DFT results

With r2SCAN, we obtain for Tl$_{2}$ZrF$_{6}$ [P-3m1] (at 2.5 GPa) (remark: without LO-TO splitting) a top zone-centre optical mode of 580 cm-1.
Calculations on Ge$_{3}$Sn$_{3}$C$_{2}$ [R3m] with r2SCAN yield an E$_{f}$ of 0.5 eV atom⁻¹.
Calculations on Mn$_{4}$C$_{5}$ [I4/m] with HSE06 yield a near-Fermi-level density of states (DOS, window half-width ≈ 0.2 eV) of 0.204 states/eV per atom, a spin polarization near the Fermi level of 75.20 % and a largest single-site spin moment (m$_{max}$) of 2.828 μB.
Calculations on BeZn$_{2}$CdTe$_{4}$ [P-42m] with PBEsol yield an orientationally averaged effective hole mass (harmonic average) of 0.222 m₀, a shear modulus (VRH average) of 23.04 GPa, an isotropic Young's modulus in the Voigt–Reuss–Hill (VRH) scheme of 59.89 GPa, an elastic constant C$_{11}$ of 71.16 GPa and an elastic constant C$_{12}$ of 40.04 GPa.
Calculations on Cd$_{5}$ZnS$_{2}$Te$_{4}$ [P3m1] with M11 yield a calculated electronic band gap of 5.5 eV.
Experiment gives Mo3P (I-42m) a volume of 14.46 Å³/atom (173 K, diffraction). Calculations on Mo$_{3}$P [Pm-3n] with TM yield an average volume per atom of 14 Å³/atom.
Calculations on BaAgGa$_{3}$ [I4mm] with PET-OMAD-S (machine-learned potential) yield a shear modulus (VRH average) of 26.82 GPa, an isotropic Young's modulus in the Voigt–Reuss–Hill (VRH) scheme of 68.97 GPa, an elastic constant C$_{11}$ of 89.89 GPa, an elastic constant C$_{12}$ of 26.97 GPa, an elastic constant C$_{13}$ of 40.98 GPa and an elastic constant C$_{33}$ of 86.44 GPa.
Calculations on Nb$_{2}$Mo$_{2}$CN$_{2}$ [Imm2] with PBEsol+DMFT yield a largest lasting magnetic moment of any d shell in the paramagnetic regime of 0.177 μB, a maximum equal-time d-shell moment of 1.734 μB and a ratio of the quasiparticle effective mass to the band mass of 1.154.
Calculations on Zr$_{2}$Au$_{2}$GaAl [P-6m2] with LDA yield a calculated electronic band gap of 0.0 eV.
Calculations on La$_{2}$MnZnN [P4/mmm] with r2SCAN yield an average volume per atom of 21 Å³/atom.
With r2SCAN, we obtain for CdRhF6 [R-3] (on the lattice of HgRhF6) an average nearest-neighbour interatomic distance of 1.958 Å and a mean distance d$_{avg}$ of the 6 nearest atoms from the Cd site of 2.235 Å.
With HSE06, we obtain for GeC [R-3m] a calculated electronic band gap of 1.2 eV.